* ordered Na$_{2.5}$Li$_{0.5}$Bi (P4/mmm): r2SCAN+rVV10 heat of formation -0.5 eV per atom
* NaTe3 (P4/nmm): r2SCAN+rVV10 magnetic moment 0.0 μB per atom
* Bi$_{2}$Cd$_{2}$LiK (P$\bar{3}$m1): r2SCAN meta-GGA magnetic moment 0.0 μB per atom
* Li2HgIn (Fm-3m): PBEsol with the coupling to phonons Sommerfeld constant γ 4.52 mJ/(mol K²)
* Y$_{5}$Ge$_{3}$ (P6$_{3}$/mcm): r2SCAN meta-GGA V/N 25 Å³ per atom
* CsAlH4 (I41/amd): r2SCAN+rVV10 theoretical smallest direct band-gap energy E$_{g}$,dir 4.69 eV
* BeLi$_{2}$Si (P6$_{3}$/mmc): DFT (PBEsol) heat of formation -0.2 eV per atom
* ZrK$_{2}$S$_{3}$ (Cmc2$_{1}$): PBEsol's harmonic phonons zero-point renormalization of the band gap at fixed lattice parameters -199 meV, ΔE$_{g}$(300 K) at fixed lattice parameters -339 meV
* Hg$_{3}$Se$_{2}$Br$_{2}$ (Pmc2$_{1}$): HSE06+D3 V/N 30 Å³ per atom; vs experimental value: Hg3Se2Br2 (C2/m): volume = 28.79 Å³/atom (diffraction)
* LiGa3Sb2Se2 (P-4m2): r2SCAN meta-GGA ρ 4.90 g/cm³, energy above the lowest-energy combination of other phases 53 meV per atom, energy of cohesion 3.12 eV per atom
* HgRbCl$_{2}$ (Cmmm): r2SCAN+rVV10 heat of formation -1.3 eV per atom
* NOClF2 (Pm), element: O: BSE on r2SCAN energy of the first O K-edge peak below the conduction band minimum (BSE) 4.5 eV, O K-edge linear dichroism 13.967 Mb
* In$_{3}$Cu$_{2}$Ba (P6/mmm): phonons alone in PBEsol, at 300 K electron mean free path at room temperature 8.9 nm
* ZnZr$_{3}$ (Pm$\bar{3}$m): anisotropic Eliashberg theory in PBEsol anisotropic Eliashberg T$_{c}$ 1.0 K
* RhMg$_{2}$H$_{6}$ (I4/m): r2SCAN meta-GGA ρ 3.65 g/cm³, energy of cohesion 2.81 eV per atom, Fermi-level density of states 0.184 per eV per atom
* NaMgCoH6 (P3m1): r2SCAN meta-GGA K$_{0}$ 20 GPa
* SbBr3 (Pnma): r2SCAN+D3 ρ 4.41 g/cm³, energy above the lowest-energy combination of other phases -258 meV per atom; vs experimental value: SbBr3 (alpha, P212121): density = 4.36 g/cm³ (calculated from X-ray cell)
* ScHoO$_{3}$ (Pnma): r2SCAN, harmonic r²SCAN average force constant of oxygen 181 N/m
* Cu$_{4}$Na$_{3}$Se$_{4}$ (P2/m): r2SCAN+rVV10 V/N 19 Å³ per atom
* rhombohedral LaOF (R-3m), window: 120 400: DFT (PBEsol) wavenumber of the most intense Raman band in the 120–400 cm⁻¹ region 374 1/cm, dS/dΩ of the strongest Raman line within 120–400 cm⁻¹ 267.8 10⁻⁹ per cm and steradian, total Raman scattering efficiency in the 120–400 cm⁻¹ range (excluding LO modes) 436.6 10⁻⁹ per cm and steradian, integrated intensity of the strongest Raman peak between 120 and 400 cm⁻¹ relative to the whole spectrum 52 %, maximum zone-center phonon frequency without the nonanalytic correction 453 1/cm
* hexagonal antiperovskite Ba$_{3}$SbN (P6$_{3}$/mmc): HSE06 hybrid DFT theoretical smallest direct band-gap energy E$_{g}$,dir 1.43 eV
* NaBiTeO6 (P312): r2SCAN meta-GGA V/N 14 Å³ per atom
* Sc$_{2}$NH$_{2}$ (P$\bar{3}$m1): PBEsol with the coupling to phonons Sommerfeld constant γ 4.37 mJ/(mol K²)
* Ba$_{3}$AsI$_{3}$ (Pm$\bar{3}$m): r2SCAN+rVV10 heat of formation -1.8 eV per atom
* wurtzite-stannite MgCu$_{2}$SiSe$_{4}$: r2SCAN meta-GGA hole effective mass in the heaviest direction 2.883 mₑ, vertical energy spacing from the valence band edge to the next band below 0.19 eV
* cubic SrZrO3 (Pm-3m): r2SCAN, of the electrons alone, at long wavelengths optical refractive index 2.050, optical birefringence 0.000
* HgIn2Se4 (I-4): HSE06+D3 heat of formation -0.6 eV per atom
* TlLi$_{2}$Sb (Fm$\bar{3}$m): r2SCAN meta-GGA low-frequency dielectric constant 147
* NbBiS$_{2}$ (P6$_{3}$/mmc): r2SCAN meta-GGA ρ 6.94 g/cm³, Fermi-level density of states 0.17 per eV per atom
* LiSbS$_{2}$ (C2/m): r2SCAN meta-GGA optical dielectric constant 7.17
* Ta$_{2}$NaRbO$_{6}$ (R3m): DFT-LDA heat of formation -2.9 eV per atom
* L12 Pb$_{3}$Na: anisotropic Eliashberg theory in PBEsol anisotropic Eliashberg T$_{c}$ 4.4 K; vs experimental value: superconducting temperature = 5.6 K